First-principles data

DFT (r2SCAN) run on Ag2CoZr2 [I4/mmm] finished: average volume per atom = 18.0 Å³ per atom
DFT (r2SCAN) run on Cu7S8Zn4 [Cm] finished: average volume per atom = 17.3 Å³ per atom
DFT (r2SCAN) run on Ga2IrRh [Fm-3m] finished: average volume per atom = 13.7 Å³ per atom
DFT (r2SCAN) run on LaMo2Si2C [P4/mmm] finished: average volume per atom = 16.4 Å³ per atom
r2SCAN+rVV10 run on LiLaSnSb [P4/nmm] finished: average volume per atom = 26.9 Å³ per atom
r2SCAN+rVV10 run on Na2S4W [I-42m] finished: average volume per atom = 25.2 Å³ per atom
DFT (r2SCAN) run on SrCa2Si2O7 [I4/mmm] finished: average volume per atom = 10.3 Å³ per atom
DFT (r2SCAN) run on BaMgPt [Pnma] finished: average volume per atom = 26.8 Å³ per atom
r2SCAN+rVV10 run on AsK3Se4 [R3c] finished: average volume per atom = 30.5 Å³ per atom
r2SCAN+rVV10 run on AlBaPd [P4/nmm] finished: average volume per atom = 27.3 Å³ per atom
DFT (r2SCAN) run on Bi2KO6Sr [P2_1/m] finished: average volume per atom = 15.1 Å³ per atom
DFT (r2SCAN) run on Bi2UO6 (bismuth uranate) [Immm] finished: average volume per atom = 13.6 Å³ per atom
DFT (r2SCAN) run on Ba2H5Na [Cccm] finished: average volume per atom = 16.7 Å³ per atom
DFT (r2SCAN) run on Rb2MoO4 [C2/m] finished: average volume per atom = 20.2 Å³ per atom [observed: volume = 20.24 Å³/atom (diffraction)]
r2SCAN+rVV10 run on Au2Th [P6/mmm] finished: average volume per atom = 22.3 Å³ per atom [observed: volume = 22.25 Å³/atom (diffraction)]
DFT (r2SCAN) run on LiMgPd [Cmmm] finished: average volume per atom = 15.8 Å³ per atom
DFT (r2SCAN) run on AcCu3Lu2Si3 [P-6m2] finished: average volume per atom = 19.1 Å³ per atom
DFT (r2SCAN) run on CsBrF [I4/mmm] finished: average volume per atom = 31.1 Å³ per atom
r2SCAN+rVV10 run on CaAs2O6 [P-31m] finished: average volume per atom = 11.4 Å³ per atom
r2SCAN+rVV10 run on Ba2Pt2BCl2 [I4/mmm] finished: average volume per atom = 23.7 Å³ per atom
DFT (r2SCAN) run on BePt2Sc6 [P-62m] finished: average volume per atom = 20.3 Å³ per atom
DFT (r2SCAN) run on Fe2Si2U [I4/mmm], NM calculation finished: average volume per atom = 14.2 Å³ per atom
DFT (r2SCAN) run on RhIr3 [Pm-3m] finished: average volume per atom = 14.1 Å³ per atom
DFT (r2SCAN) run on NaOH (sodium hydroxide) [Pnma] finished: average volume per atom = 9.9 Å³ per atom [observed: NaOH (P21/m): volume = 10.98 Å³/atom (diffraction)]
DFT (r2SCAN) run on ThSi2PoO8 [I-4m2] finished: average volume per atom = 13.0 Å³ per atom
DFT (r2SCAN) run on Ruddlesden-Popper Al2O7Sm2Sr finished: average volume per atom = 11.4 Å³ per atom
r2SCAN+rVV10 run on AcBrS [R-3m] finished: average volume per atom = 31.6 Å³ per atom
r2SCAN+rVV10 run on Cl10MgZn4 [R-3m] finished: average volume per atom = 21.2 Å³ per atom
HSE06+D3 run on Tl2BeSe2 [Ibam] finished: average volume per atom = 25.0 Å³ per atom
DFT (r2SCAN) run on AcMg2Pd2 [P-3m1] finished: average volume per atom = 24.6 Å³ per atom
r2SCAN+rVV10 run on Lu2N7Y6 [Fm-3m] finished: average volume per atom = 15.2 Å³ per atom
DFT (r2SCAN) run on Mg2Pt2BiSb [R3m] finished: average volume per atom = 21.7 Å³ per atom